Calculated properties

r2SCAN predicts that Fe$_{2}$PtPd$_{2}$Ni$_{2}$ [C2/m, monoclinic] has a mean atomic volume of 13.1 Å3/atom.

r2SCAN gives V$_{5}$WRu$_{4}$ [P4/mmm, tetragonal] a mean atomic volume of 13.6 Å3/atom.

HSE06 predicts that Bi$_{2}$CN$_{2}$O$_{2}$ [P$\bar{3}$m1, trigonal] has a mean atomic volume of 15.6 Å3/atom.

r2SCAN gives NpPd$_{2}$Ge$_{2}$ [I4/mmm, tetragonal] a mean atomic volume of 18.6 Å3/atom.

PBEsol gives Sc$_{6}$RuSe$_{2}$ [P$\bar{6}$2m, hexagonal] (at 3 GPa) a mean atomic volume of 18.7 Å3/atom.

PBEsol gives ScC$_{3}$O$_{6}$H$_{3}$ [R3m, rhombohedral] a mean atomic volume of 8.5 Å3/atom.

r2SCAN predicts that Ge4SeTe3 [Pm] (at 2 GPa) has a mean atomic volume of 25.6 Å3/atom.

rVV10 predicts that C$_{14}$H$_{24}$N$_{2}$NiO$_{15}$P$_{4}$ [C2/c, monoclinic] (-1% biaxial strain in the (001) plane) has a mean atomic volume of 9.3 Å3/atom. Measurements on unstrained C14H24N2NiO15P4 (C2/c) find a volume of 9.56 Å³/atom (293 K, diffraction).

SG4 predicts that ordered TiTa$_{1.5}$Nb$_{1.5}$ [Immm, orthorhombic] has a mean atomic volume of 17.4 Å3/atom.

PET-OMAD-S (machine-learned potential) predicts that SrO$_{2}$ (strontium dioxide) [I4/mmm, tetragonal] (at 9 GPa) has a mean atomic volume of 12.5 Å3/atom. Experiment gives SrO2 (I4/mmm) at ambient pressure a volume of 13.76 Å³/atom (diffraction).

PBEsol predicts that Nb$_{6}$Fe$_{7}$ [R$\bar{3}$m, rhombohedral] has a mean atomic volume of 13.5 Å3/atom.

r2SCAN predicts that SrMgSn$_{2}$Se$_{4}$ [Imma, orthorhombic] (Imma order with 46% unlike pairs) has a mean atomic volume of 27.0 Å3/atom.

PBEsol gives Ti$_{2}$HfMoC$_{4}$ [C2/m, monoclinic] (+1.5% biaxial strain in the (001) plane) a mean atomic volume of 10.7 Å3/atom.

r2SCAN predicts that Ir$_{3}$B$_{2}$ [Imma, orthorhombic] has a mean atomic volume of 11.8 Å3/atom.

MACE-MPA-0 (machine-learned potential) gives NaCaIrH$_{6}$ [I$\bar{4}$m2, tetragonal] a mean atomic volume of 10.5 Å3/atom.

PBEsol gives Ti2Co4IrPt [P4/mmm] a mean atomic volume of 12.2 Å3/atom.

rev-vdW-DF2 gives RhTeCl [C2/m] a mean atomic volume of 23.0 Å3/atom.

r2SCAN predicts that Pd$_{4}$Cu$_{3}$Sn$_{2}$ [C2/m, monoclinic] has a mean atomic volume of 15.0 Å3/atom.

r2SCAN predicts that WCu$_{7}$ [I4/mmm, tetragonal] has a mean atomic volume of 12.1 Å3/atom.

PBEsol gives alpha-Zn3P2 [P42/nmc] (-1.2% uniaxial strain along [001]) a mean atomic volume of 17.8 Å3/atom. In the lab, unstrained Zn3P2 (P42/nmc) shows a volume of 18.59 Å³/atom (diffraction).

r2SCAN predicts that KTiF$_{2}$Cl$_{2}$ [P4/mmm, tetragonal] has a mean atomic volume of 21.1 Å3/atom.

r2SCAN predicts that ScRhPtSn [I$\bar{4}$m2, tetragonal] has a mean atomic volume of 16.9 Å3/atom.

MS1 predicts that Ti$_{4}$RuAlC$_{2}$ [P$\bar{6}$m2, hexagonal] has a mean atomic volume of 13.3 Å3/atom.

HSE06 gives ZrTi2Nb6 [C2/m] a mean atomic volume of 18.2 Å3/atom.

rev-vdW-DF2 predicts that Hf3ZrSe3Te5 [P3m1] (at 1 GPa) has a mean atomic volume of 27.2 Å3/atom.

HSE06 predicts that Mn$_{2}$AlPt [P4/mmm, tetragonal] (remark: not the ground state) has a mean atomic volume of 15.0 Å3/atom.

PET-OMat-S (machine-learned potential) gives PrBiSe$_{3}$ [Cmcm, orthorhombic] a mean atomic volume of 28.8 Å3/atom.

MS-B86bl gives SrWF$_{6}$ [Fm$\bar{3}$m, cubic] a mean atomic volume of 21.9 Å3/atom.

r2SCAN gives vacancy-ordered double perovskite rubidium hexachloroplatinate(IV) (+0.5% biaxial strain in the (001) plane) a mean atomic volume of 27.8 Å3/atom. In the lab, unstrained Rb2PtCl6 (Fm-3m) shows a volume of 26.81 Å³/atom (diffraction).

PBEsol predicts that CdTaNi2 [P4/mmm] has a mean atomic volume of 14.6 Å3/atom.

mBEEF gives ordered Sn$_{0.5}$Ge$_{0.5}$Se$_{0.5}$Te$_{0.5}$ [R3m, rhombohedral] (-1% biaxial strain in the (10-10) plane) a mean atomic volume of 26.9 Å3/atom.

OFR2 gives V2B [I4/mcm] (at 20 GPa) a mean atomic volume of 9.7 Å3/atom.